Calculated properties

We ran HSE06 on Ta7Mo (P4/mmm) and found that its average DOS within approximately ±0.2 eV of the Fermi level is 0.963 states/eV per atom.

We ran HSE06 on WZn2Ag (P4/mmm) and found that its average DOS within approximately ±0.2 eV of the Fermi level is 0.245 states/eV per atom, its C11 is 338.1 GPa, its C12 is 32.83 GPa, its C13 is 92.11 GPa, its C33 is 176.3 GPa and its C44 is 67.73 GPa.

We ran WC on Ni4Au (C2/m) (on the lattice of Pt4Au) and found that its average DOS within approximately ±0.2 eV of the Fermi level is 1.896 states/eV per atom, its electron spin polarization in an energy window around EF is -80.21 % and its highest spin magnetic moment among all atomic sites is 0.766 μ_B.

We ran PBEsol on ordered Ta0.25Nb0.75 (Cmcm) (on the lattice of TaW3) and found that its average DOS within approximately ±0.2 eV of the Fermi level is 1.266 states/eV per atom.

We ran LDA on MgZrCuAg (F-43m) (on the lattice of MgZrAuAg) and found that its average DOS within approximately ±0.2 eV of the Fermi level is 0.508 states/eV per atom and its average vF is 4.555 10⁵ m/s.

When MgScAu2 (Fm-3m) is calculated with r2SCAN-L, the average DOS within approximately ±0.2 eV of the Fermi level is 0.533 states/eV per atom and the average vF is 7.048 10⁵ m/s.

We ran r2SCAN on Sn2Si7C (R3m) (-0.75% biaxial strain in the (0001) plane) and found that its average DOS within approximately ±0.2 eV of the Fermi level is 0.102 states/eV per atom, its ΔE vs. the undeformed cell is 1.479 meV/atom and its avg. in-plane stress (+ = tension) is -1.461 GPa.

We ran HSE06 on Zr4PdAu (P4/mmm) and found that its average DOS within approximately ±0.2 eV of the Fermi level is 0.447 states/eV per atom, its polycrystalline shear modulus in the Voigt-Reuss-Hill approximation is 54.27 GPa, its VRH Young's modulus is 142.7 GPa, its C11 is 216.7 GPa, its C12 is 66.42 GPa and its C13 is 109.6 GPa.

When NdNi4In (F-43m) (on the lattice of NdNi4Cd) is calculated with LDA+U, the average DOS within approximately ±0.2 eV of the Fermi level is 0.591 states/eV per atom, the electron spin polarization in an energy window around EF is 4.09 % and the highest spin magnetic moment among all atomic sites is 2.886 μ_B.

When Nb2Pt3 (Immm) is calculated with HSE06, the average DOS within approximately ±0.2 eV of the Fermi level is 0.454 states/eV per atom, the polycrystalline shear modulus in the Voigt-Reuss-Hill approximation is 115.7 GPa, the VRH Young's modulus is 302.1 GPa, the ν_VRH is 0.306, the longitudinal acoustic velocity (polycrystalline average) is 5.063 km s⁻¹ and the transverse acoustic velocity vT in polycrystalline form is 2.678 km s⁻¹.

We ran r2SCAN+D3(BJ) on YTiIr2 (P4/mmm) and found that its average DOS within approximately ±0.2 eV of the Fermi level is 0.746 states/eV per atom, its average vF is 3.341 10⁵ m/s, its unscreened plasma energy averaged over polarisation directions is 4.525 eV, its ab-plane unscreened plasma frequency is 4.321 eV, its ωp ∥ c is 4.907 eV and its ⟨ρλ⟩ (orientational average) is 11.42 10⁻¹⁶ Ω m².

When Pd7Li (Fm-3m) is calculated with r2SCAN, the average DOS within approximately ±0.2 eV of the Fermi level is 1.342 states/eV per atom.

We ran PBEsol on Ta2Co (I4/mcm) and found that its average DOS within approximately ±0.2 eV of the Fermi level is 0.833 states/eV per atom, its unscreened plasma energy averaged over polarisation directions is 3.739 eV, its ab-plane unscreened plasma frequency is 3.781 eV, its ωp ∥ c is 3.654 eV, its ⟨ρλ⟩ (orientational average) is 12.42 10⁻¹⁶ Ω m² and its in-plane ρλ product is 12.33 10⁻¹⁶ Ω m².

When Ce3CoSn (Pm-3m) is calculated with PBEsol+SOC, the average DOS within approximately ±0.2 eV of the Fermi level is 3.814 states/eV per atom, the highest spin magnetic moment among all atomic sites is 0.442 μ_B and the largest magnitude of the atomic orbital moment μL is 0.300 μ_B.

We ran WC on Heusler MgNi2In (Fm-3m) and found that its average DOS within approximately ±0.2 eV of the Fermi level is 0.601 states/eV per atom and its average vF is 5.681 10⁵ m/s.

When hexagonal Ni3In (+4.5% biaxial strain in the (11-20) plane, other dimensions held) is calculated with AM05, the average DOS within approximately ±0.2 eV of the Fermi level is 1.238 states/eV per atom, the electron spin polarization in an energy window around EF is -42.66 % and the highest spin magnetic moment among all atomic sites is 0.206 μ_B.

When SrRhNiGa2 (I-4m2) is calculated with HSE06, the average DOS within approximately ±0.2 eV of the Fermi level is 0.272 states/eV per atom.

When La2GaNiB2N2 (P-4m2) is calculated with HSE06, the average DOS within approximately ±0.2 eV of the Fermi level is 0.259 states/eV per atom, the polycrystalline shear modulus in the Voigt-Reuss-Hill approximation is 84.07 GPa, the VRH Young's modulus is 212.3 GPa, the C11 is 240.7 GPa, the C12 is 115.1 GPa and the C13 is 86.32 GPa.

When Mo (Im-3m) (+1.6% biaxial strain in the (110) plane, other dimensions held) is calculated with PBEsol, the average DOS within approximately ±0.2 eV of the Fermi level is 0.636 states/eV per atom, the average vF is 7.688 10⁵ m/s, the unscreened plasma energy averaged over polarisation directions is 8.498 eV, the ⟨ρλ⟩ (orientational average) is 6.133 10⁻¹⁶ Ω m², the ΔE vs. the undeformed cell is 15.37 meV/atom and the avg. in-plane stress (+ = tension) is 9.491 GPa. In the lab, Mo (Im-3m) shows a product of resistivity and mean free path of 7.7 10⁻¹⁶ Ω m² (film, 295 K, by Fuchs' model, Fuchs-Sondheimer fit of resistivity against thickness). In the lab, unstrained Mo (Im-3m) shows a plasma energy of 7.5 eV.

We ran N12 on Ti2PtPdGa2 (P-6m2) (at 12 GPa) and found that its average DOS within approximately ±0.2 eV of the Fermi level is 0.614 states/eV per atom.

When Ti2NbAl3 (Cmmm) is calculated with OFR2, the average DOS within approximately ±0.2 eV of the Fermi level is 0.650 states/eV per atom.

When HgSn2Se2Te (P3m1) is calculated with optB86b-vdW, the average DOS within approximately ±0.2 eV of the Fermi level is 0.347 states/eV per atom.

When Ir5Pt3 (P4/mmm) is calculated with PBEsol+SOC, the average DOS within approximately ±0.2 eV of the Fermi level is 1.308 states/eV per atom.

When CsSrSb2As2 (Pm) is calculated with HSE06, the average DOS within approximately ±0.2 eV of the Fermi level is 0.237 states/eV per atom.

When FePt2Ni (P4/mmm) is calculated with LDA, the average DOS within approximately ±0.2 eV of the Fermi level is 1.085 states/eV per atom, the average vF is 2.834 10⁵ m/s, the electron spin polarization in an energy window around EF is -54.71 % and the highest spin magnetic moment among all atomic sites is 2.936 μ_B.

When W2GaC (P63/mmc) is calculated with revTPSS, the average DOS within approximately ±0.2 eV of the Fermi level is 0.542 states/eV per atom.

When BaLaTe2 (R-3m) (+1% biaxial strain in the (0001) plane) is calculated with vdW-DF-cx, the average DOS within approximately ±0.2 eV of the Fermi level is 0.495 states/eV per atom, the average vF is 5.323 10⁵ m/s, the ΔE vs. the undeformed cell is 1.171 meV/atom and the avg. in-plane stress (+ = tension) is 0.473 GPa.

When ZrMnPt (P4/nmm) is calculated with HSE06 (remark: not the ground state), the average DOS within approximately ±0.2 eV of the Fermi level is 0.380 states/eV per atom, the electron spin polarization in an energy window around EF is -4.04 %, the polycrystalline shear modulus in the Voigt-Reuss-Hill approximation is 55.24 GPa, the VRH Young's modulus is 144.9 GPa, the C11 is 193.1 GPa and the C12 is 120.6 GPa.

We ran r2SCAN on Ti4Se5 (I4/m) and found that its average DOS within approximately ±0.2 eV of the Fermi level is 0.869 states/eV per atom.

When La3CuGe3 (Imm2) (-3% biaxial strain in the (001) plane, other dimensions held) is calculated with HISS, the average DOS within approximately ±0.2 eV of the Fermi level is 0.624 states/eV per atom, the ΔE vs. the undeformed cell is 24.62 meV/atom and the avg. in-plane stress (+ = tension) is -5.736 GPa.

We ran rev-vdW-DF2 on AuSnSb2 (Cmmm) (at 1 GPa) and found that its average DOS within approximately ±0.2 eV of the Fermi level is 0.488 states/eV per atom and its average vF is 9.096 10⁵ m/s.

We ran PBEsol on Nb2CrMn (Fm-3m) (+2% uniaxial strain along [001], other dimensions held) and found that its average DOS within approximately ±0.2 eV of the Fermi level is 0.804 states/eV per atom, its average vF is 3.946 10⁵ m/s, its ΔE vs. the undeformed cell is 7.145 meV/atom and its axial stress under uniaxial loading (tensile positive) is 7.874 GPa.